C15 TbMn2 (Fd-3m): theory against experiment

### Volume
| source | value | notes |
|---|---|---|
| r²SCAN | 20.13 Å³/atom | calculated |
| experiment | 18.65 Å³/atom | diffraction |